Simulation summary

Calculations on monoclinic V₆C₅ in C2/m with PET-OMAD-S (machine-learned potential) yield a V/N of 9 Å³/atom. When V6C5 (P3112) is measured, the volume is 9.79 Å³/atom (diffraction).

Calculations on Gd₂Ni₂GeSi in P6̄m2 with PBEsol yield a V/N of 18 Å³/atom.

With r2SCAN, we obtain for Cs₂PdBr₄ in I4/mmm a V/N of 43 Å³/atom.

With HISS+SOC, we obtain for SrMgZnAl in F4̄3m (at 1.5 GPa) a V/N of 23 Å³/atom.

With LAK, we obtain for beta-MoB in Cmcm (+0.5% biaxial strain in the (010) plane) a V/N of 11 Å³/atom. Experimentally, unstrained MoB (I41/amd) has a volume of 10.23 Å³/atom (diffraction).

With SevenNet-0 (machine-learned potential), we obtain for Mg₂Zn₃S₄Te in R3m (-1.5% biaxial strain in the (0001) plane) a V/N of 23 Å³/atom.

With r2SCAN, we obtain for LiAlPb₂O₆ in R3 a V/N of 11 Å³/atom.

Calculations on GaAlN₂ in P4/nmm with r2SCAN yield a V/N of 9 Å³/atom.

Calculations on Sr₂Bi₂O₇ in Imma (+1% biaxial strain in the (010) plane) with PBEsol yield a V/N of 15 Å³/atom.

Calculations on CeCuOS in P4/nmm with r2SCAN yield a V/N of 16 Å³/atom. In the lab, CeCuOS (P4/nmm) shows a volume of 16.06 Å³/atom (diffraction).

With non-SCC DFTB (tight binding), we obtain for orthorhombic tridymite (SiO₂) in C222₁ (-0.5% biaxial strain in the (001) plane) a V/N of 14 Å³/atom. As measured, unstrained SiO2 (C2221) has a volume of 15.08 Å³/atom (diffraction).

With PBEsol, we obtain for HfPtNi₂ in P4/mmm a V/N of 14 Å³/atom.

Calculations on Ba₅SrZrO₈ in Immm with PBEsol yield a V/N of 20 Å³/atom.

With HSE06, we obtain for Cd3ZnS2Te2 in P3m1 (at 6 GPa) a V/N of 26 Å³/atom.

Calculations on SrZn₂AlSi in I4mm with r2SCAN yield a V/N of 20 Å³/atom.

With PET-MAD-S 1.6 (machine-learned potential), we obtain for Ga₂At₃ in I4₁/amd (+0.75% biaxial strain in the (110) plane) a V/N of 38 Å³/atom.

With PBEsol, we obtain for SnGe₄Se₄Te in R3m (-0.75% biaxial strain in the (0001) plane) a V/N of 23 Å³/atom.

With PET-OMat-S (machine-learned potential), we obtain for AlBP2 in R3m (-1% uniaxial strain along [0001]) a V/N of 16 Å³/atom.

With r2SCAN, we obtain for Ca6ZrSe8 in Fm-3m (-2.4% biaxial strain in the (111) plane) a V/N of 26 Å³/atom.

With PBEsol, we obtain for Ta₂AlC in R3m a V/N of 14 Å³/atom.

With r²SCAN+SOC, we obtain for Cd₂Cu₄S₃Se₃ in P3m1 a V/N of 21 Å³/atom.

With HSE06, we obtain for Pt₃Se₄S₄ in R3 a V/N of 20 Å³/atom.

With PBE0, we obtain for Sc₃In₂Al₂N₇ in R3̄m (-2% biaxial strain in the (0001) plane) a V/N of 10 Å³/atom.

Calculations on LuCuAl in P6₃/mmc with r²SCAN+SOC yield a V/N of 18 Å³/atom.